Computed values

PW91 gives AgBaF3 [Pm-3m] a computed bandgap energy of 0.25 eV.
PBE gives tetragonal CsO2 [I4/mmm] a V/N of 24.0 Å³ per atom. In experiments on CsO2 (I4/mmm), the volume is 24.55 Å³/atom (diffraction).
HSE06 gives a free-standing 2D crystal of MoSeTe (remark: doubtful) an E_vac − E_CBM of 4.00 eV.
PBE+D3(BJ) predicts that Sn4S7Se [P3m1] has an E_form of -0.53 eV atom⁻¹.
LDA gives the (10-10) surface of HfTi2N3 [P-3m1] (5.3 Å film) (remark: doubtful: the average over energy may be far from the value at the Fermi level itself, and can even change the other way) a DOS near E_F (about ±0.2 eV) of 0.540 states/eV per atom.
r²SCAN predicts that the (100) facet of CaPd2Ge2 [I4/mmm] (slab thickness = 6.5 Å) has a workfunction of 3.97 eV.
HSE06@PBE gives KSbSe2 [P2/c] a computed bandgap energy of 1.80 eV.
PBE0@PBE gives the (10-10) facet of wurtzite AlN [P6_3mc] (slab thickness = 10.8 Å) a computed bandgap energy of 4.57 eV. In the lab, bulk AlN (wurtzite, P63mc) shows a band gap of 6.2 eV (298 K).
HSE06@PBE gives the (001) facet of ZnS [P4_2/mnm] (slab thickness = 7.6 Å) a computed minimum direct energy gap of 3.763 eV. Experiment gives bulk ZnS (zincblende, F-43m) a band gap of 3.8 eV (direct).
MACE-MPA-0 (machine-learned potential) predicts that the (100) facet of GeTiO4 [P-42_1m] (slab thickness = 9.1 Å) has a surface energy of 0.77 J m⁻².
PBEsol predicts that the (110) facet of BaCuInH6 [F-43m] (slab thickness = 8.1 Å) has a slab thickness between the outermost nuclei of 7.398 Å and a shortest interatomic distance of 1.576 Å.
PBE predicts that the (001) facet of B31 NiSi (slab thickness = 8.4 Å) has a workfunction of 4.53 eV. Experimentally, NiSi (Pnma) has a work function of 4.82 eV.
PBEsol predicts that the neutral point defect Te_Mg (site 1 of 2) in Mg2CdZnTe4 [Pm] (32-site supercell, all Δμ = 0 relative to the elemental phases) has a formation energy E_f of 3.08 eV.
r²SCAN gives Al4ZrTiO10 [Amm2] (remark: doubtful: the cell and its end members may not have kept one structure) an alloy formation enthalpy from the Cmcm parent compounds Al2TiO5 and Al2ZrO5 of 3.615 meV/atom.
PBEsol gives the neutral point defect V_Y in YInO3 [R32] (30-site supercell, all Δμ = 0 relative to the elemental phases) a formation energy E_f of 13.50 eV.
r²SCAN gives the neutral point defect V_Si in zinc blende SiC (C-rich limit, 54-atom supercell) (remark: doubtful: it includes the strain energy of another functional's geometry) a formation energy E_f of 7.11 eV.
r²SCAN predicts that the (001) facet of ThB12 [Fm-3m] (slab thickness = 7.6 Å) (remark: doubtful: the average over energy may be far from the value at the Fermi level itself, and can even change the other way) has a DOS near E_F (about ±0.2 eV) of 0.379 states/eV per atom.
LDA gives a sheet of Sb2SeTe2 [Cm] (2 layers) (remark: doubtful) an E_vac − E_CBM of 4.91 eV.
PBE predicts that the neutral point defect Ga_Al (site 1 of 3) in Ga3Al3As5Sb [P3m1] (36 atoms/cell) has a computed occupied-unoccupied gap of 0.000 eV.
LAK gives a thin (11-20)-oriented layer of BeSiP2 (roughly 11 angstroms thick, using the ordered phase's crystallographic axes, outermost phosphorus atoms replaced by antimony) an E_vac − E_CBM of 4.54 eV.
LDA gives a neutral Mo vacancy (site 2 of 2) in Ta2Mo2CN3 [P3m1] (32-atom cell) a DOS near E_F (about ±0.4 eV) of 0.390 states/eV per atom.
optB86b-vdW gives the (010) facet of Mg2SnS3 [Immm] (slab thickness = 8.2 Å) an ionisation energy of 4.53 eV.
PBE0 predicts that the point defect F_O in Li2CuO2 [Immm] (doped with 10% fluorine) (remark: doubtful) has a computed maximum bandgap in the neighbourhood of the Fermi energy of 1.612 eV.
PBE predicts that HfTiN2 [P4/nmm] has a DOS near E_F (about ±0.2 eV) of 0.404 states/eV per atom, a Voigt–Reuss–Hill shear modulus of 163.3 GPa, an isotropic Young's modulus in the Voigt–Reuss–Hill (VRH) scheme of 404.4 GPa, an elastic stiffness coefficient c11 of 479.6 GPa, an elastic stiffness coefficient c12 of 205.5 GPa and an elastic stiffness coefficient c13 of 110.0 GPa.
HSE06@PBE gives a free-standing 2D crystal of rhombohedral MoS2 (3L) a computed minimum direct energy gap of 2.086 eV.
PBE gives YAgIn [I4mm] a computed bandgap energy of 0.00 eV.
PBEsol gives P substituting for N (site 1 of 3) in Ti8CN7 [Cmmm] (14.3% P) a DOS near E_F (about ±0.4 eV) of 0.419 states/eV per atom.
MACE-MPA-0+D3(BJ) (machine-learned potential) gives a free-standing 2D crystal of rhombohedral BiI3 (1 ML) a cleaving energy of 0.20 J m⁻².
PBEsol gives CeNiAs [P6_3/mmc] a cell length a of 4.042 Å and a c-axis lattice parameter of 7.857 Å.
HSE06+D3(BJ)-ATM predicts that P substituting for As in InAs [I-4m2] (under -3% of biaxial strain in the (001) plane, 1 in 16) has a computed maximum bandgap in the neighbourhood of the Fermi energy of 0.503 eV and a computed occupied-unoccupied gap of 0.503 eV. Experiment gives undoped InAs (zincblende, F-43m) a band gap of 0.36 eV (298 K).
PBE gives the (001) surface of reidite (ZrSiO4) [I41/a] (5.2 Å film) (remark: doubtful: it includes the strain energy of another functional's geometry) a surface energy of 0.83 J m⁻².
PET-OMat-S (machine-learned potential) gives Y4Sc2InGaN8 [Cm] a highest Gamma-point phonon wavenumber of the calculated cell of 599.0 cm-1 and an alloy formation enthalpy from the C2/m parent compounds Y2ScInN4 and Y2ScGaN4 of 2.801 meV/atom.